DFT results

With AM05, we obtain for AuYSi (P-6m2) an electronic density of states near the Fermi level (within about 0.2 eV) of 0.450 states/eV per atom and an average electron speed at the Fermi level of 6.146 10⁵ m/s.

With PBEsol, we obtain for PtRhTi2Si2 (P-6m2) an electronic density of states near the Fermi level (within about 0.2 eV) of 0.636 states/eV per atom, an arithmetic mean of the Voigt and Reuss shear moduli of 62.16 GPa, a Young's modulus E in the Hill approximation of 169.1 GPa, an elastic constant C11 of 357.0 GPa, an elastic constant C12 of 178.8 GPa and an elastic constant C13 of 141.1 GPa.

With PET-OMAD-S (machine-learned potential), we obtain for Zn2HgMg2Te5 (R3m) (0.5 GPa) (remark: without LO-TO splitting) an ω_max(Γ) of 281 cm⁻¹.

With r²SCAN, we obtain for antifluorite Li2Te (Fm-3m) (-1% biaxial strain in the (001) plane) a mean atomic volume of 22.7 Å^3/atom. Experimentally, unstrained Li2Te (Fm-3m) has a volume of 22.93 Å³/atom (diffraction).

With PBEsol, we obtain for Heusler TiCo2Al (Fm-3m) (-1% uniaxial strain along [110]) (remark: without LO-TO splitting) an ω_max(Γ) of 360 cm⁻¹.

Calculations on B19 MoIr (Pmma) with HSE06 yield an electronic density of states near the Fermi level (within about 0.2 eV) of 0.529 states/eV per atom and an average electron speed at the Fermi level of 6.662 10⁵ m/s.

With HISS, we obtain for Sr2NbO4 (I4/mmm) an electronic density of states near the Fermi level (within about 0.2 eV) of 0.264 states/eV per atom.

Calculations on CrMoTa2 (Fm-3m) with PBEsol yield a K0 of 239 GPa.

Calculations on KTlF2 (R-3m) with SCAN+rVV10 yield an effective mass of electrons of 0.62 m_e.

With r²SCAN, we obtain for TlInSeBr6 (I-4) a lattice constant a of 7.272 Å, a lattice parameter c of 10.76 Å, a ρ of 5.122 g/cm^3 and an average nearest-neighbor distance ⟨dNN⟩ of 2.781 Å.

With PBEsol, we obtain for Sc3SeS (P2/m) a K0 of 82 GPa.

Calculations on MgAs2 (I4122) (shear strain of +3.6% between the [110] and [001] directions) with r²SCAN yield a lowest optical-branch frequency at the BZ center (negative for an imaginary mode) of 84.47 cm⁻¹, a κl,avg (300 K) of 6.761 W/(m K), a phonon thermal conductivity perpendicular to the c-axis at 300 K of 5.806 W/(m K), a lattice thermal conductivity parallel to c (300 K) of 8.673 W/(m K) and an orientation-averaged phonon thermal conductivity at 300 K for isotopically pure material of 6.822 W/(m K).

Calculations on AuInSe2 (R3m) with PBEsol yield an electronic density of states near the Fermi level (within about 0.2 eV) of 0.281 states/eV per atom and an average electron speed at the Fermi level of 4.332 10⁵ m/s.

Calculations on Ti2Zr2CN (Cmmm) with LAK yield an electronic density of states near the Fermi level (within about 0.4 eV) of 0.506 states/eV per atom.

With OFR2, we obtain for cubic Cu3N a mean atomic volume of 13.5 Å^3/atom. In the lab, Cu3N (Pm-3m) shows a volume of 13.87 Å³/atom (diffraction).

Calculations on B19 PtNb (+1.6% strain along [001], no Poisson relaxation) with HSE06 (remark: without LO-TO splitting) yield an ω_max(Γ) of 206 cm⁻¹.

Calculations on Hg2STe (R3m) with MACE-MPA-0 (machine-learned potential) yield a mean atomic volume of 32.1 Å^3/atom.

With OFR2, we obtain for AgGePSe (R3m) a mean atomic volume of 22.6 Å^3/atom.

With PBEsol, we obtain for TaNb2VN4 (Pmm2) a θD from the mean sound velocity of 754.4 K.

With DD-RSH-CAM, we obtain for Zn4CdMgSe2Te4 (C222) (shear strain of +2.4% between the [100] and [010] directions) a calculated Eg of 2.38 eV.

With HSE06, we obtain for AuPd3 (I4/mmm) (8 GPa) a lowest optical-branch frequency at the BZ center (negative for an imaginary mode) of 129.9 cm⁻¹.

With MACE-MPA-0 (machine-learned potential), we obtain for Ba2AuP (Fm-3m) an arithmetic mean of the Voigt and Reuss shear moduli of 15.87 GPa, a Young's modulus E in the Hill approximation of 40.55 GPa, an elastic constant C11 of 58.57 GPa, an elastic constant C12 of 16.28 GPa, an elastic constant C44 of 13.08 GPa and a Voigt-Reuss-Hill Poisson ratio ν_VRH of 0.278.

Calculations on orthorhombic BaSi2 (ε_[001] = +1%, uniaxial) with r2SCAN+D4 yield a calculated Eg of 1.03 eV. Measurements on unstrained BaSi2 (Pnma) find a band gap of 1.3 eV.

Calculations on MgRuO4 (Pnc2) (+1.6% biaxial strain in the (001) plane) with HSE06 (remark: doubtful: it relaxed to a cell whose proportions differ from the given one's by over 8%) yield a mean atomic volume of 10.8 Å^3/atom.

Calculations on AuNb3 (Pm-3n) (under biaxial strain of +1% in the (110) plane) with PBEsol (remark: without LO-TO splitting) yield an ω_max(Γ) of 230 cm⁻¹.

With PBEsol+D3, we obtain for KNa2TlBr4 (P2/m) a largest normal-mode wavenumber at the simulation cell's Brillouin-zone center of 184.0 cm⁻¹.

Calculations on NbAlO4 (Pnc2) with HSE06 yield a calculated Eg of 4.66 eV.

Calculations on Ti4BN3 (Pm-3m) with r²SCAN yield an electronic density of states near the Fermi level (within about 0.2 eV) of 0.344 states/eV per atom.

With PET-OMAD-S (machine-learned potential), we obtain for Rh3Ti (Pm-3m) (ε_[001] = +3%, uniaxial) a lowest optical-branch frequency at the BZ center (negative for an imaginary mode) of 152.9 cm⁻¹.

With r²SCAN, we obtain for Cd2Sb2O7 (Fd-3m) a lowest optical-branch frequency at the BZ center (negative for an imaginary mode) of 79.08 cm⁻¹, an ε∞ (isotropic average) of 4.226, a polarization-averaged long-wavelength refractive index of 2.056 and a birefringence n∥ − n⊥ relative to the optic axis of 0.000.

With PBE0, we obtain for Ba2CN2I2 (C2/m) a calculated Eg of 5.49 eV.

Calculations on TiTa2Si3C6 (P3m1) with HSE06 (remark: without LO-TO splitting) yield an ω_max(Γ) of 799 cm⁻¹.